Simulation summary

[r2SCAN+rVV10] ThO(TeO3) [P21/c], (100) surface: E_vac − E_VBM (semilocal DFT) = 5.90 eV, EA (semi-local DFT) = 1.61 eV
[TASK] In₃SnBr₅ [P2₁/m]: computed TASK band gap indirectness (E_dir − Eg) = 0.37 eV
[r2SCAN] La₂Sb [I4/mmm]: ΔHf = -1.08 eV atom⁻¹ [observed: formation enthalpy = -293.8 kJ/mol (300 K, direct-reaction isoperibol calorimetry)]
[r2SCAN] Tl₃AsSe₃ [R3m]: net magnetization = 0.00 μ_B/atom